Within SevenNet-0 (machine-learned potential), MoNbCN (space group P3m1) (remark: without LO-TO splitting) is found to have a top optical phonon of 683 cm-1. rock-salt rubidium iodide (space group Fm-3m) was studied in DFT-PBE, where its calculated smallest direct gap equals 3.774 eV. In the lab, it shows a band gap of 6.3 eV (NaCl structure). CsAu (space group Pm-3m) (+2.4% biaxial strain in the (110) plane, other dimensions held) was studied in RPBE+D3, where its hole mass (harmonic mean over directions) equals 0.352 m_e, its energy relative to the unstrained cell equals 2.160 meV/atom and its mean in-plane stress, positive in tension equals 0.321 GPa. Within HSE06@PBE, barium nitride hydride (space group R-3m) is found to have a calculated band gap of 2.00 eV. CdMgS2 (space group P3m1) was studied in DFT-PBEsol, where its elastic constant C33 equals 89.31 GPa, its elastic constant C44 equals 15.28 GPa, its Poisson's ratio (Hill average) equals 0.368, its longitudinal speed of sound in a polycrystal equals 4.840 km/s, its transverse speed of sound in a polycrystal equals 2.209 km/s and its elastic Debye temperature equals 258.2 K. Within DFT-PBEsol, gallium antimonide-I ((001) biaxial strain, ε = -2%) is found to have a lowest optical phonon at the zone centre (negative if imaginary) of 225.9 cm⁻¹. Within DFT (LDA), SnNi2Ag (space group Fm-3m) is found to have a bulk modulus of 176 GPa. magnesium oxide (space group Fm-3m) was studied in PET-OMAD-S (machine-learned potential), where its mean lattice thermal conductivity at 300 K equals 45.84 W/(m K) and its mean lattice thermal conductivity at 300 K with a single isotope of each element equals 52.88 W/(m K). Measurements on it find a thermal conductivity of 34.3 W/(m K) (298 K). Within DFT (r2SCAN), Ta2RuAl (space group I4/mmm) is found to have a calculated band gap of 0.00 eV. NaIn (space group Fd-3m) was studied in DFT (r2SCAN), where its density of states within about 0.2 eV of the Fermi level equals 0.156 states/eV per atom and its mean Fermi velocity equals 7.111 10⁵ m/s. Ca3AsCl3 (space group Pm-3m) was studied in DFT (LDA), where its calculated smallest direct gap equals 1.466 eV. Within DFT-PBEsol, boron nitride (space group F-43m) (-1.2% [110] uniaxial strain) (remark: without LO-TO splitting) is found to have a top optical phonon of 1080 cm-1. When unstrained BN (zinc blende (cubic), F-43m) is measured, the highest zone-centre phonon is 1056 cm⁻¹ (Raman scattering).